Calculated properties

We ran GGA-PBEsol on LaTeO [Cmce] (+1% biaxial strain parallel to (001)) and found that its volume per atom is 23.2 Å3/atom.
We ran AM05 on TiNiCo2 [P4/mmm] (2.5 GPa) and found that its volume per atom is 11.0 Å3/atom.
We ran r²SCAN+SOC on Nb3Ti2Mo2 [R-3m] and found that its volume per atom is 16.9 Å3/atom.
We ran HSE on Rh5RuAl6 [Cmmm] and found that its volume per atom is 13.0 Å3/atom.
When 87R-SiC (+1.6% biaxial strain parallel to (0001)) is calculated with r²SCAN+D4, the volume per atom is 10.6 Å3/atom. Measurements on unstrained SiC (R3m) find a volume of 10.35 Å³/atom (diffraction).
We ran HSE on RbScTe2 [P63/mmc] and found that its volume per atom is 34.2 Å3/atom.
We ran r²SCAN on LiAg3HfTe4 [P-43m] and found that its volume per atom is 30.4 Å3/atom.
When In4AlP4Sb [Imm2] (-3% biaxial strain parallel to (001)) is calculated with PET-MAD-S 1.6 (machine-learned potential), the volume per atom is 25.5 Å3/atom.
We ran HISS on LaNi4Ga2Al [R-3m] and found that its volume per atom is 14.9 Å3/atom.
We ran GGA-PBEsol on ZrSb [P213] and found that its volume per atom is 22.1 Å3/atom.
We ran r²SCAN on MoMnIr2 [P4/mmm] (remark: doubtful) and found that its volume per atom is 14.2 Å3/atom.
We ran GGA-PBEsol on Ag2Cu4Pt [Imm2] and found that its volume per atom is 13.5 Å3/atom.
We ran PET-OMat-S (machine-learned potential) on Ti4Co3IrP4 [P-43m] and found that its volume per atom is 14.2 Å3/atom.
We ran r²SCAN on CuAg7 [Fm-3m] (+1% biaxial strain parallel to (100)) and found that its volume per atom is 16.8 Å3/atom.
We ran GGA-PBEsol on Fe3PtNi4 [C2/m] (-4.5% biaxial strain parallel to (010)) and found that its volume per atom is 11.0 Å3/atom.
We ran GGA-PBEsol on SnGeSeTe [Pmmm] (2 GPa) and found that its volume per atom is 25.6 Å3/atom.